Computed values

DSH predicts that Ba$_2$ZnH$_6$ (space group P-3m1, No. 164) (under biaxial strain of +1.2% in the (0001) plane) has a calculated direct gap E$_g$,dir of 3.354 eV.

DFT-PBEsol gives ordered Mg$_{0.5}$Zn$_{0.5}$Se (space group R3m, No. 160) (at 3 GPa) a calculated direct gap E$_g$,dir of 1.739 eV.

HISS+SOC gives Pb2ZnSSe2 (space group Imm2) a calculated direct gap E$_g$,dir of 2.008 eV and a directionally averaged hole effective mass (harmonic mean) of 0.662 mₑ.

HLE17 predicts that Pb$_3$Zn$_2$Se$_5$ (space group R3m, No. 160) has a calculated direct gap E$_g$,dir of 1.417 eV.

GW (G₀W₀@HSE06) predicts that Ga$_3$BP$_4$ (space group R3m, No. 160) ([0001] axis strained uniaxially by +1%) has a calculated direct gap E$_g$,dir of 1.870 eV.

DFT-PBEsol predicts that Li$_7$TaO$_6$ (space group R3, No. 146) ((11-20) plane strained biaxially by -2.25%, remaining dimensions unchanged) has a calculated direct gap E$_g$,dir of 4.791 eV.

DFT-PBEsol gives AgAlSiO$_4$ (space group I-4, No. 82) a calculated direct gap E$_g$,dir of 2.554 eV.

DFT-r2SCAN predicts that hafnium silicate (space group I4$_1$/amd, No. 141) (+3% shear deformation between [110] and [001]) has a calculated direct gap E$_g$,dir of 6.383 eV.

DFT-r2SCAN predicts that PbGeSi2O8 (space group Immm) has a calculated direct gap E$_g$,dir of 2.229 eV.

DFT-HSE06 predicts that aluminum phosphide (space group P4$_2$/mnm, No. 136) has a calculated direct gap E$_g$,dir of 2.598 eV. Measurements on AlP (cubic, F-43m) find a smallest direct gap of 3.6 eV (4.2 K, at Γ point).

SOGGA predicts that KTlO2 (space group R3m) has a calculated direct gap E$_g$,dir of 1.008 eV.

GW (G₀W₀@PBEsol) predicts that InBN$_2$ (space group P-4m2, No. 115) has a calculated direct gap E$_g$,dir of 1.572 eV.

evGW0@r2SCAN gives gallium(III) selenide (space group I4$_1$md, No. 109) (under biaxial strain of +1.2% in the (001) plane) a calculated direct gap E$_g$,dir of 3.328 eV. In experiments on unstrained Ga2Se3 (α, sphalerite, F-43m), the smallest direct gap is 2.1 eV.

evGW0@r2SCAN gives spinel cadmium aluminate (+1.5% shear deformation between [110] and [001]) a calculated direct gap E$_g$,dir of 5.109 eV.

PBE0 gives ordered Mg$_{0.25}$Zn$_{0.75}$O (space group Cmmm, No. 65) ([100] axis strained uniaxially by -2.4%) a calculated direct gap E$_g$,dir of 3.905 eV. Experimentally, Mg0.25Zn0.75O (alloy, P63mc) has a band gap of 3.83 eV (film, optical absorption).

DFT-HSE06 gives scandium oxide (space group R-3, No. 148) (at the lattice parameters of In$_2$O$_3$) a calculated direct gap E$_g$,dir of 5.632 eV. Experimentally, unstrained Sc2O3 (Ia-3) has a band gap of 6.0 eV (approximate).

DFT-HSE06 gives In2ZnGeN4 (space group Pm) a calculated direct gap E$_g$,dir of 0.966 eV.

DFT (LDA) predicts that InAl2S3 (space group C2/m) has a calculated direct gap E$_g$,dir of 1.695 eV.

DD-RSH-CAM+SOC predicts that lanthanum tantalate (space group P2/c, No. 13) has a calculated direct gap E$_g$,dir of 7.128 eV.

mBEEF gives LuInS$_2$ (space group P6$_3$/mmc, No. 194) a calculated direct gap E$_g$,dir of 2.187 eV.

DFT-HSE06 gives Mg$_2$ZnN$_2$ (space group C2/m, No. 12) a calculated direct gap E$_g$,dir of 1.719 eV.

ωB97X predicts that BeZnSn$_2$As$_4$ (space group I-42m, No. 121) has a calculated direct gap E$_g$,dir of 4.872 eV.

HISS gives rhombohedral NaSc₂BiO₆ (space group R3) a calculated direct gap E$_g$,dir of 3.979 eV.

DD-r2SCANH predicts that BaMgS$_2$O$_8$ (space group P-3m1, No. 164) has a calculated direct gap E$_g$,dir of 10.08 eV.